Calculated properties

We ran r²SCAN on the (01-12) facet of Ga3Co6Mn6Ge (space group R-3m) and found that its γ_surf is 1.92 J/m². Experiment gives InTe (I4/mcm) a band gap of 0.22 eV (polycrystal, optical absorption). When InTe (indium monotelluride) (space group R3m) is calculated with HSE06+D3, the theoretical bandgap is 0.87 eV. When AlCdSbTe (space group R3m) (temperature: 900, bands: hse06, doping: 20) is calculated with Boltzmann transport at a constant relaxation time (r2SCAN's bands fitted to HSE06's, with spin-orbit coupling), the CRTA Seebeck coefficient α at an n-type carrier density of 10²⁰ cm⁻³ and 900 K is -186 uV/K, the conductivity effective mass at an electron concentration of 10²⁰ cm⁻³ and 900 K is 0.23 mₑ, the n-type Fermi surface complexity factor Nv*K* at 10²⁰ cm⁻³ and 900 K is 4.2, the doping-optimized n-type power factor at 900 K for a 10 fs scattering time is 73.8 μW/(cm K²), the n-type PF_max (best axis, 900 K, τ = 10 fs) is 93.0 μW/(cm K²) and the n-type power factor anisotropy at 900 K (best-axis peak over worst-axis value at the same doping) is 2.6. We ran r²SCAN on Ir3Ba2O8 (space group R-3m) (remark: the magnetic order is undecided) and found that its magnetic moment is 0.00 Bohr magnetons per atom. When wurtz-stannite CdCu2SiSe4 is calculated with r2SCAN+rVV10, the κL along a at 300 K (BTE, r2SCAN) is 3.06 W/(m·K), the BTE-calculated b-direction phonon thermal conductivity κph at 300 K in r2SCAN is 2.14 W/(m·K), the c-axis lattice thermal conductivity at 300 K from the Boltzmann transport equation with r2SCAN is 3.13 W/(m·K), the mean free path above which phonons carry half of the heat at 300 K (Boltzmann transport, r²SCAN) is 132.1 nm, the r2SCAN-BTE orientationally averaged lattice thermal conductivity at 300 K in the isotopically pure limit is 2.80 W/(m·K) and the τ_4ph⁻¹/τ_tot⁻¹ for heat-carrying modes (r2SCAN-BTE, T = 300 K) is 16.1 %. When cotunnite-type barium hydride is calculated with r2SCAN's bands fitted to HSE06's (with spin-orbit coupling), the band gap used in the calculation (HSE06 with spin-orbit coupling) is 3.78 eV. When ilmenite magnesium titanate is calculated with an optimally tuned hybrid (PBE-based), the theoretical direct–fundamental bandgap difference (optimally tuned hybrid functional) is 0.02 eV, the tuned fraction of short-range exact exchange is 25.4 % and the spread of the WF selected for tuning is 1.00 Å². When Ga3CuP2Se2 (space group Fmm2) (temperature: 300) is calculated with Boltzmann equation in r2SCAN, the lattice thermal conductivity (κxx + κyy + κzz)/3 at 300 K (r2SCAN, BTE) is 13.45 W/(m·K), the r2SCAN BTE phonon thermal conductivity κph in the direction of poorest heat conduction at 300 K is 11.81 W/(m·K), the r2SCAN Boltzmann-transport lattice thermal conductivity anisotropy (highest/lowest direction) at 300 K is 1.29, the average phonon linewidth-to-frequency ratio at 300 K from the Boltzmann transport equation with r2SCAN is 0.90 % and the off-diagonal share of the lattice thermal conductivity at 300 K from r2SCAN Boltzmann transport is 1.00 %. When the (107) facet of Al4Fe3Mn2 (space group I4/mmm) is calculated with r²SCAN, the vacuum work function is 4.45 eV. When the (101) facet of IrEuSi3 (space group I4mm) is calculated with r²SCAN, the γ_surf is 1.37 J/m². As measured, CrMnF5 (C2/c) has a volume of 13.26 Å³/atom (diffraction). When CrMnF5 (space group C2/c) is calculated with HSE, the average volume per atom is 13.1 Å³/atom. We ran r²SCAN on ZrHf3BN3 (space group Pm-3m) and found that its median-to-maximum ratio of the plasma frequencies along the three principal axes is 1, its solar absorptance of a flat surface is 39 %, its light transmittance τv of a layer of thickness 10 nm under daylight illumination is 45 %, its localized surface plasmon resonance quality factor −ε1/ε2 at 633 nm is 0.38, its spectral reflectance at 633 nm is 54 % and its reflectance contrast between polarisations at 633 nm is 0 points. We ran Boltzmann equation in r2SCAN on SrGeTeO6 (space group P312) and found that its off-diagonal share of the lattice thermal conductivity at 300 K from r2SCAN Boltzmann transport is 2.01 %, its r2SCAN Boltzmann-transport lattice thermal conductivity anisotropy (highest/lowest direction) at 300 K is 2.16, its r2SCAN BTE phonon thermal conductivity κph in the direction of poorest heat conduction at 300 K is 5.72 W/(m·K), its average phonon linewidth-to-frequency ratio at 300 K from the Boltzmann transport equation with r2SCAN is 1.07 % and its r2SCAN direction-averaged lattice thermal conductivity κL at 300 K is 10.1 W/(m·K). We ran r2SCAN+rVV10 on BaZr(BO3)2 (barium zirconium borate) (space group R-3c) and found that its ρ_calc is 4.43 g/cc, its formation energy with respect to competing phases is -10 meV per atom and its atomisation energy per atom is 7.01 eV atom⁻¹. When Al3Ni4Mn (space group R-3m) is calculated with r²SCAN (remark: the magnetic order is undecided), the largest atom-resolved magnetic moment is 3.63 Bohr magnetons, the volume magnetization μ0M is 0.00 T, the unsigned degree of spin polarisation at EF is 0.00 % and the lowest energy among non-FM spin configurations, referenced to FM is -4 meV per magnetic atom. When wolframite InTaO4 (space group P2/c) (temperature: 300, mass of: In, mass: 45.0) is calculated with Boltzmann equation in r2SCAN, with In's mass set to 45, the relative coherence contribution to the lattice thermal conductivity at 300 K (BTE, r2SCAN, one element's mass changed) is 2.94 %, the relative weight of four-phonon processes in the scattering of heat-conducting phonons at 300 K after changing the mass of one atomic species (r2SCAN Boltzmann transport) is 3.8 %, the mean free path above which phonons carry half of the heat at 300 K (Boltzmann transport equation, r²SCAN, altered mass for one element) is 60.7 nm, the BTE-calculated LTC along the a axis at 300 K using r2SCAN with one element assigned a different mass is 12.10 W/(m·K), the phonon thermal conductivity along the b axis at T = 300 K from r²SCAN Boltzmann transport calculations with the mass of one atomic species modified is 9.07 W/(m·K) and the lattice thermal conductivity along the c axis at 300 K (BTE, r2SCAN, one element's mass modified) is 15.77 W/(m·K). We ran r²SCAN on Ti3SnO8 (space group P2) and found that its magnetic moment is 0.00 Bohr magnetons per atom. When LiNpRh2 (space group Fm-3m) is calculated with r²SCAN, the bulk modulus is 125 GPa. We ran r²SCAN on the (10-17) facet of α-lithium gallate and found that its γ_surf is 1.01 J/m². When hexagonal YGaO3 (space group P63cm) is calculated with Boltzmann equation in r2SCAN, the r2SCAN coherence fraction κC/(κP + κC) at 300 K is 6.80 %, the r2SCAN Boltzmann-transport lattice thermal conductivity anisotropy (highest/lowest direction) at 300 K is 1.54, the r2SCAN BTE phonon thermal conductivity κph in the direction of poorest heat conduction at 300 K is 9.55 W/(m·K), the mode-averaged phonon linewidth normalized by frequency at 300 K with the r2SCAN meta-GGA is 2.8 % and the lattice thermal conductivity (κxx + κyy + κzz)/3 at 300 K (r2SCAN, BTE) is 11.27 W/(m·K). In experiments on Mo3Mg2O8 (P63mc), the volume is 10.93 Å³/atom (293 K, diffraction). When Mo3Mg2O8 (space group P63mc) is calculated with r2SCAN+U, the average volume per atom is 11.0 Å³/atom. When In3ZnCo2Sc3 (space group P-62m) is calculated with r²SCAN, the ρ_calc is 6.58 g/cc, the formation energy with respect to competing phases is 77 meV per atom, the atomisation energy per atom is 3.69 eV atom⁻¹ and the DOS at EF is 0.40 per eV per atom. When Mn2FeAl4 (space group C2/m) is calculated with r²SCAN, the bulk modulus is 114 GPa. We ran r2SCAN+U on fresnoite-type V3Tl2O8 (remark: the magnetic order is undecided) and found that its largest atom-resolved magnetic moment is 0.66 Bohr magnetons, its volume magnetization μ0M is 0.05 T and its lowest energy among non-FM spin configurations, referenced to FM is 0.0 meV per magnetic atom. We ran r²SCAN on GaSc4S3 (space group P63/mmc) and found that its magnetic moment is 0.00 Bohr magnetons per atom. In experiments on Ta2Ba4O9 (P63/m), the volume is 17.83 Å³/atom (diffraction). We ran HSE on 6H-Ta2Ba4O9 (space group P63/m) and found that its average volume per atom is 17.7 Å³/atom. When Ag4HgGe2S7 (space group Cc) is calculated with HSE, the ΔHf is -0.32 eV atom⁻¹. When InCdAsS (space group R3m) is calculated with HSE, the theoretical bandgap is 0.92 eV. Experimentally, CsMn(CN)3 (Fm-3m) has a volume of 18.64 Å³/atom (293 K, diffraction). We ran r²SCAN on CsMn(CN)3 (space group Fm-3m) and found that its average volume per atom is 15.9 Å³/atom. When CuPt6U (space group P4/mmm) is calculated with r2SCAN, with independent particles, the film extinction coefficient at 193 nm is 2.11 and the real part of the film's complex refractive index at 193 nm is 1.54. When ilmenite-type CuVO3 (space group R-3) is calculated with r2SCAN+rVV10, at 300 K with vibrations, the mean atomic volume at T = 300 K (r²SCAN, lattice vibrations included) is 9.90 Å³/atom. We ran r²SCAN on AlZrCo2 (space group Fm-3m) and found that its solar absorptance of a flat surface is 51 %, its light transmittance τv of a layer of thickness 10 nm under daylight illumination is 24 %, its localized surface plasmon resonance quality factor −ε1/ε2 at 532 nm is 0.00 and its spectral reflectance at 532 nm is 46 %.